eta-AuSn4 (Ccce): theory against experiment

Thermal expansion at 300 K: calculated: r2SCAN meta-GGA 19.9 10⁻⁶/K | experiment: 19.7 10⁻⁶/K (298 K, Bond X-ray diffractometry)